First-principles data

* aluminum orthoniobate (I-4m2), initial space group I-4m2: SCAN+rVV10 ΔEf -3.13 eV per atom
* Cd1 Mg2 S2 Te3 Zn2 (Cm): LDA (remark: doubtful: it includes the strain energy of another functional's geometry) enthalpy of mixing ΔH_mix from the Imm2 end members Mg2Cd3S2Te3 and Mg2Zn3S2Te3 0.344 meV per atom
* C2 In1 Mn2 (Cmmm): BEEF-vdW (remark: not the ground state) N(E) within ~0.2 eV of EF 0.449 states/eV per atom, spin polarization near the Fermi level -23.36 %, max. atomic spin moment ms 3.276 μ_B
* CaAuB (P-6m2): rVV10 V/N 18.6 Å3/atom
* Li7 P1 (Fm-3m): PBEsol V/N 16.1 Å3/atom
* Ba1 Bi2 Ca2 (P-3m1): PBEsol+D3(BJ) bulk modulus B0 32 GPa
* Mg3 Nb2 O8 (C2/m): MVS theoretical minimum direct band gap 5.219 eV
* dhcp Pd (P63/mmc): HSE06 V/N 15.0 Å3/atom [lab value: Pd (Fm-3m): volume = 14.71 Å³/atom (diffraction)]
* Bi2 Mg4 O1 (I4/mmm): PBEsol ΔEf -0.91 eV per atom
* In1 Mg6 Sn1 (P4/mmm): r²SCAN N(E) within ~0.2 eV of EF 0.399 states/eV per atom
* CGSe (I-42d), lattice fixed to that of CuInSe2: r²SCAN nearest-neighbor distance averaged over all atoms 2.517 Å, avg. NN distance at the Ga site (4 neighbors) 2.518 Å
* ordered ZnTe0.875S0.125 (P3m1): PET-OMat-S (machine-learned potential) bulk modulus B0 45 GPa
* titanium(IV) oxide (Fd-3m): r2SCAN+rVV10 V/N 12.1 Å3/atom [lab value: TiO2 (P42/mnm): volume = 10.41 Å³/atom (diffraction)]
* Ga2 Ru3 Sr1 (P6/mmm): HSE06 magnetic moment 0.60 μ_B/atom
* BaMgAsF (P4/nmm): r²SCAN (remark: without LO-TO splitting) top zone-centre optical mode 321 cm⁻¹
* Cd1 Se6 Zn5 (P3m1), lattice fixed to that of MgZn5Se6: PBEsol (remark: doubtful) ε∞ (isotropic average) 7.367, mean long-wavelength refractive index 2.714
* TiC (P6/mmm): GFN1-xTB (tight binding) V/N 10.3 Å3/atom [lab value: TiC (Fm-3m): volume = 10.13 Å³/atom (diffraction)]
* MgCdZn2S4 (P-42m), +2% biaxial strain in the (001) plane: PET-OMAD-S (machine-learned potential) V/N 21.6 Å3/atom
* Mg2 S3 Se1 Zn2 (P3m1): SOGGA ε∞ (isotropic average) 5.332, mean long-wavelength refractive index 2.309, optical anisotropy Δn (ne − no) -0.042
* Al4 Ni1 Pt2 Rh1 (Cmmm): PBEsol lowest optical-branch frequency at the BZ center (negative for an imaginary mode) 70.25 cm⁻¹
* H4 Na4 S3 Te1 (Cm): PBEsol hole effective mass (harmonic mean over directions) 0.944 m₀
* Al1 Rh1 Zn2 (I-4m2): HSE06 theoretical bandgap energy 0.00 eV
* SrLaAg2Ga2 (P-3m1): r²SCAN lowest optical-branch frequency at the BZ center (negative for an imaginary mode) 68.62 cm⁻¹
* yttrium orthotantalate (Cmc21): r²SCAN theoretical minimum direct band gap 4.355 eV [lab value: YTaO4 (C2/c): band gap = 5.0 eV (transmittance)]
* Sc3Ag2Zn3 (P-62m): r²SCAN N(E) within ~0.2 eV of EF 0.803 states/eV per atom
* Hf4 Mg3 Zr2 (P-1), pressurized to 2 GPa: PBEsol (remark: without LO-TO splitting) top zone-centre optical mode 256 cm⁻¹
* ZrTiN2 (Pmma): WC (remark: doubtful: it includes the strain energy of another functional's geometry) ΔEf -1.77 eV per atom
* Al1 Re1 Sn1 (I4mm): PET-OMat-S (machine-learned potential) (remark: without LO-TO splitting) top zone-centre optical mode 346 cm⁻¹
* Hf3NbCN2 (I4mm): PBEsol V/N 13.0 Å3/atom
* Ba2SnGe (Amm2): MACE-MPA-0 (machine-learned potential) bulk modulus B0 33 GPa
* In3 N4 Y1 (P-43m): PBEsol V/N 16.1 Å3/atom
* C5 Nb1 Si3 Ta1 (P3m1): PBEsol intrinsic resistivity at 300 K 140.3 μΩ-cm